First-principles data

r2SCAN gives delta-AuSn [P6₃/mmc] a lattice constant a of 4.358 Å, a c lattice constant of 5.582 Å, a ρ of 11.42 g/cm^3, a mean nearest-neighbor separation of 2.834 Å, a d_min(Au–first shell) of 2.791 Å and a d_max from Au to its first coordination shell of 2.877 Å. When it is measured, a = 4.322, c = 5.523 Å (NiAs type, 298 K) and the density is 11.6 g/cm³ (NiAs type).
HSE06 predicts that triclinic SiGeN₂O [P1] (+1.5% (001) biaxial strain) has a lattice constant a of 5.365 Å, a cell parameter along the b axis of 5.543 Å, a c lattice constant of 5.682 Å, a ρ of 3.836 g/cm^3, a mean nearest-neighbor separation of 1.707 Å and a d_min(Si–first shell) of 1.640 Å.
r2SCAN predicts that trigonal La₂AgIn₃ [P3m1] has a lattice constant a of 4.917 Å, a c lattice constant of 7.983 Å, a ρ of 7.253 g/cm^3, a mean nearest-neighbor separation of 3.038 Å, a d_min(In–first shell) of 2.879 Å and a d_max from In to its first coordination shell of 3.817 Å.
PBEsol gives Gd3ZrO [P-4m2] (-4.5% uniaxial strain along [001]) a lattice constant a of 4.875 Å, a c lattice constant of 4.576 Å, a ρ of 8.839 g/cm^3, a mean nearest-neighbor separation of 2.558 Å, a d_min(O–first shell) of 2.288 Å and a d_max from O to its first coordination shell of 2.438 Å.
r2SCAN+rVV10 gives TiSTe [P-3m1] (-3% biaxial strain in the (0001) plane) a lattice constant a of 3.454 Å, a c lattice constant of 12.72 Å, a ρ of 5.246 g/cm^3, a mean nearest-neighbor separation of 2.578 Å, a d_min(S–first shell) of 2.435 Å and a d_max from S to its first coordination shell of 2.435 Å.
r2SCAN gives tetragonal LaCr₂Si₂C [P4/mmm] (-1% [001] uniaxial strain) a lattice constant a of 4.007 Å, a c lattice constant of 5.379 Å, a ρ of 5.981 g/cm^3, a mean nearest-neighbor separation of 2.265 Å, a d_min(Si–first shell) of 2.446 Å and a d_max from Si to its first coordination shell of 3.162 Å. When unstrained LaCr2Si2C (P4/mmm) is measured, a = 4.063, c = 5.43 Å (polycrystal, powder XRD).
r2SCAN predicts that AlBN2 [R3m] (at 15 GPa) has a lattice constant a of 2.794 Å, a c lattice constant of 27.51 Å, a ρ of 3.524 g/cm^3, a mean nearest-neighbor separation of 1.630 Å, a d_min(N–first shell) of 1.502 Å and a d_max from N to its first coordination shell of 1.844 Å.
r2SCAN gives CdSiF6 [R-3] a lattice constant a of 4.999 Å, a c lattice constant of 13.63 Å, a ρ of 4.298 g/cm^3 and a mean nearest-neighbor separation of 1.761 Å.
r2SCAN predicts that tetragonal LuCoPO [P4/nmm] (-1.5% (001) biaxial strain) has a lattice constant a of 3.715 Å, a c lattice constant of 7.855 Å, a ρ of 8.604 g/cm^3, a mean nearest-neighbor separation of 2.175 Å, a d_min(P–first shell) of 2.181 Å and a d_max from P to its first coordination shell of 2.181 Å.
r2SCAN predicts that rhombohedral CaIn₂TiO₆ [R3] has a lattice constant a of 5.448 Å, a c lattice constant of 14.53 Å, a ρ of 5.517 g/cm^3, a mean nearest-neighbor separation of 2.040 Å, a d_min(O–first shell) of 1.939 Å and a d_max from O to its first coordination shell of 2.236 Å.
r2SCAN predicts that orthorhombic ordered Mg₀.₅Zn₀.₅O [Pmn2₁] (+1.6% (001) biaxial strain) has a lattice constant a of 3.313 Å, a cell parameter along the b axis of 5.568 Å, a c lattice constant of 5.383 Å, a ρ of 4.070 g/cm^3, a mean nearest-neighbor separation of 1.954 Å and a d_min(Mg–first shell) of 1.953 Å.
r2SCAN predicts that W3Mo [P4/mmm] has a lattice constant a of 4.480 Å, a c lattice constant of 3.170 Å, a ρ of 16.90 g/cm^3 and a mean nearest-neighbor separation of 2.744 Å.
r2SCAN gives tetragonal Sc₂TiSnN [P4/mmm] a lattice constant a of 4.498 Å, a c lattice constant of 4.112 Å, a ρ of 5.400 g/cm^3 and a mean nearest-neighbor separation of 2.331 Å.
r2SCAN gives orthorhombic PbSiC [Imm2] (remark: doubtful: the k-mesh, or the interpolation on it, may be too coarse) a lattice constant a of 3.424 Å and a c lattice constant of 16.95 Å.
HSE06 predicts that tetragonal Tl₂HgSiSe₄ [I-42m] (external pressure of 0.5 GPa) has a lattice constant a of 8.072 Å, a c lattice constant of 6.761 Å, a ρ of 7.188 g/cm^3, a mean nearest-neighbor separation of 2.605 Å, a d_min(Hg–first shell) of 2.698 Å and a d_max from Hg to its first coordination shell of 2.698 Å. In experiments on Tl2HgSiSe4 (tetragonal, I-42m) at ambient pressure, the density is 7.39 g/cm³ (X-ray density). In experiments on Tl2HgSiSe4 (I-42m) at ambient pressure, a = 8.003, c = 6.688 Å.
r2SCAN gives BaWAs3 [C2/m] (at 4.5 GPa) a lattice constant a of 16.88 Å, a cell parameter along the b axis of 4.519 Å, a c lattice constant of 7.056 Å, a ρ of 6.830 g/cm^3, a mean nearest-neighbor separation of 2.559 Å and a d_min(As–first shell) of 2.360 Å.
r2SCAN predicts that ZnAl2GeN4 [I-42m] has a lattice constant a of 4.462 Å, a c lattice constant of 8.729 Å, a ρ of 4.739 g/cm^3 and a mean nearest-neighbor separation of 1.893 Å.
r2SCAN predicts that rhombohedral ordered GaP₀.₈Sb₀.₂ [R3m] (external pressure of 3 GPa) has a lattice constant a of 3.901 Å, a c lattice constant of 47.95 Å, a ρ of 4.684 g/cm^3, a mean nearest-neighbor separation of 2.355 Å, a d_min(P–first shell) of 2.315 Å and a d_max from P to its first coordination shell of 2.371 Å.
r2SCAN gives orthorhombic Ag₂CdSiS₄ [Pmn2₁] a lattice constant a of 7.648 Å, a cell parameter along the b axis of 7.045 Å, a c lattice constant of 6.606 Å, a ρ of 4.520 g/cm^3, a mean nearest-neighbor separation of 2.281 Å and a d_min(Si–first shell) of 2.128 Å. When Ag2CdSiS4 (Pmn21) is measured, a = 7.957 Å (single crystal, 294 K, single-crystal X-ray diffraction, on the paper's own axes).
r2SCAN gives trigonal ordered In₀.₅Ga₀.₅N [P3m1] (external pressure of 1.5 GPa) a lattice constant a of 3.354 Å, a c lattice constant of 5.496 Å, a ρ of 6.593 g/cm^3, a mean nearest-neighbor separation of 1.992 Å, a d_min(In–first shell) of 2.101 Å and a d_max from In to its first coordination shell of 2.171 Å.
HSE06 gives triclinic LiSe [P-1] a lattice constant a of 4.376 Å, a cell parameter along the b axis of 4.504 Å, a c lattice constant of 5.353 Å, a ρ of 3.396 g/cm^3 and a mean nearest-neighbor separation of 2.499 Å.
r2SCAN predicts that Mg3CdZn2O6 [P3m1] has a lattice constant a of 3.301 Å, a c lattice constant of 15.89 Å, a ρ of 4.563 g/cm^3 and a mean nearest-neighbor separation of 1.985 Å.
PBEsol predicts that orthorhombic LaAu₂ZnSn [F222] (remark: doubtful) has a lattice constant a of 6.022 Å and a cell parameter along the b axis of 6.026 Å.
r2SCAN gives orthorhombic Zr₄PtCu [Cmmm] a lattice constant a of 4.640 Å, a cell parameter along the b axis of 11.00 Å, a c lattice constant of 4.639 Å, a ρ of 8.744 g/cm^3 and a mean nearest-neighbor separation of 2.876 Å.
r2SCAN predicts that cubic BaSrLuAsO₆ [F-43m] has a lattice constant a of 8.053 Å, a ρ of 7.259 g/cm^3 and a mean nearest-neighbor separation of 2.083 Å.
r2SCAN predicts that ZrTiPd [I4mm] has a lattice constant a of 3.169 Å, a c lattice constant of 10.76 Å, a ρ of 7.546 g/cm^3 and a mean nearest-neighbor separation of 2.784 Å.
r2SCAN gives monoclinic PdAuZn [Cm] a lattice constant a of 8.566 Å, a cell parameter along the b axis of 3.950 Å, a c lattice constant of 5.578 Å, a ρ of 13.35 g/cm^3, a mean nearest-neighbor separation of 2.669 Å and a β (conventional cell) of 103.5 °.
r2SCAN gives rhombohedral NaAg₂AlF₆ [R-3] a lattice constant a of 5.624 Å, a c lattice constant of 13.55 Å, a ρ of 5.096 g/cm^3 and a mean nearest-neighbor separation of 1.972 Å.
HSE06 predicts that LaSnN2I [P21/m] (at 2 GPa) has a lattice constant a of 7.650 Å, a cell parameter along the b axis of 4.265 Å, a c lattice constant of 7.924 Å, a ρ of 5.908 g/cm^3, a mean nearest-neighbor separation of 2.300 Å and a mean distance between the tin site and the 4 closest atoms of 2.102 Å.
r2SCAN predicts that hexagonal Zr₂AgAuZn₂ [P-6m2] (external pressure of 2.5 GPa) has a lattice constant a of 4.526 Å, a c lattice constant of 5.868 Å, a ρ of 9.857 g/cm^3, a mean nearest-neighbor separation of 2.710 Å, a d_min(Ag–first shell) of 2.613 Å and a d_max from Ag to its first coordination shell of 3.004 Å.
r2SCAN predicts that orthorhombic ordered HgSe₀.₇₅S₀.₂₅ [Amm2] (-4.5% [010] uniaxial strain) has a lattice constant a of 4.413 Å, a cell parameter along the b axis of 10.16 Å, a c lattice constant of 10.60 Å, a ρ of 7.490 g/cm^3, a mean nearest-neighbor separation of 2.595 Å and a d_min(S–first shell) of 2.548 Å.
r2SCAN predicts that monoclinic ordered MgS₀.₆Se₀.₄ [Cm] (-1.2% (001) biaxial strain) has a lattice constant a of 13.39 Å, a cell parameter along the b axis of 4.035 Å, a c lattice constant of 10.03 Å, a ρ of 2.619 g/cm^3, a mean nearest-neighbor separation of 2.467 Å and a d_min(Mg–first shell) of 2.439 Å.